According to DFT-HSE06, Fe3Cu3Sb2As [P-6] (remark: not the ground state) has a net magnetization of 1.08 μ_B/atom.
At the DFT-PBEsol level, TiN [P-6m2] shows a net magnetization of 0.21 μ_B/atom.
According to DFT-PBEsol, V₃GaO₈ [Cm] has a net magnetization of 0.17 μ_B/atom.
At the DFT-PBEsol level, TiTaMg₂ [P4/mmm] shows a net magnetization of 0.21 μ_B/atom.
According to HISS, Mg₃Mn₃Se₄Te₂ [P3m1] (remark: not the ground state) has a net magnetization of 1.25 μ_B/atom.
At the DFT-PBEsol level, CoNi₂Pt₃Cu₆ [C2/m] shows a net magnetization of 0.20 μ_B/atom.
At the DFT-PBEsol level, RhCo5 [P4/mmm] (on the lattice of RhCu5) shows a net magnetization of 1.53 μ_B/atom.
According to vdW-DF-cx, CoMn [Pm-3m] has a net magnetization of 2.00 μ_B/atom.
According to WC, ScZrCoZn [P4mm] has a net magnetization of 0.16 μ_B/atom.
According to BEEF-vdW, Sr₆AlFeO₂ [Fm-3m] (-1.5% axial strain along [111] at fixed cross-section) has a net magnetization of 0.10 μ_B/atom.
At the DFT-PBEsol level, Ni5Ag [P4/mmm] shows a net magnetization of 0.49 μ_B/atom.
According to TASK, tetragonal Heusler Rh₂FeSb has a net magnetization of 0.95 μ_B/atom. In the lab, Rh2FeSb (phase not stated) shows a saturation moment per atom of 0.7 μB (77 K, in 7 kOe).
According to DFT-HSE06, MgMnC2O6 [R-3] (-1.5% biaxial strain in the (10-10) plane) has a net magnetization of 0.50 μ_B/atom.
According to DFT (LDA), HfCo2Ag [P4/mmm] has a net magnetization of 0.18 μ_B/atom.
At the DFT (LDA) level, V₄IBr₇ [P3m1] (remark: not the ground state) shows a net magnetization of 1.00 μ_B/atom.
At the DFT-HSE06 level, MgGdCu₂ [Fm-3m] shows a net magnetization of 1.98 μ_B/atom.
At the DFT-PBEsol level, Pt₃Rh [P-6m2] (at the lattice parameters of Pt₃Au) shows a net magnetization of 0.15 μ_B/atom.
At the MS2 level, W₅Fe [P4/mmm] shows a net magnetization of 0.34 μ_B/atom.
At the DFT-r2SCAN level, Heusler NbCo2Al [Fm-3m] (+1.5% shear strain between [001] and [110]) shows a net magnetization of 0.50 μ_B/atom. Experimentally, unstrained NbCo2Al (Fm-3m) has a saturation moment per atom of 0.3375 μB.
At the r2SCANh level, AgMnInTe₃ [P1] ((100)-plane biaxial strain: +3%, cell clamped out of plane) shows a net magnetization of 0.00 μ_B/atom.
At the BEEF-vdW level, CdMoF₆ [R-3] (at the lattice parameters of ZnMoF₆) shows a net magnetization of 0.25 μ_B/atom.
According to DFT-r2SCAN, VRuNiAu [Pmmm] (remark: doubtful) has a net magnetization of 0.05 μ_B/atom.
At the LAK level, CaNiMnGe2 [I-4m2] shows a net magnetization of 0.72 μ_B/atom.
According to rVV10, TiMnTe₄ [P-3m1] has a net magnetization of 0.46 μ_B/atom.
According to r2SCAN+rVV10, NaBaAgVSe4 [I-4] has a net magnetization of 0.13 μ_B/atom.
According to DFT-r2SCAN, HfCoPt2 [P4/mmm] has a net magnetization of 0.25 μ_B/atom.
At the HSEsol level, MnCo₂Sn [P4/mmm] shows a net magnetization of 1.64 μ_B/atom. When MnCo2Sn (Fm-3m) is measured, the saturation moment per atom is 1.27 μB.
At the DFT-PBEsol level, IrCo₄ [I4/m] shows a net magnetization of 1.03 μ_B/atom.
At the TM level, MnAu₃S₄ [I-42m] shows a net magnetization of 0.26 μ_B/atom.
At the LDA+SOC level, LaCr₂Ge₂C [P4/mmm] shows a net magnetization of 0.31 μ_B/atom.
According to DFT-PBEsol, BaEu₄Cd [P4/mmm] (at the lattice parameters of BaEu₄Y) has a net magnetization of 5.03 μ_B/atom.
According to DFT-HSE06, LiMn₃S₄F₂ [P-3m1] (-1% strain applied along the [11-20] axis) has a net magnetization of 1.20 μ_B/atom.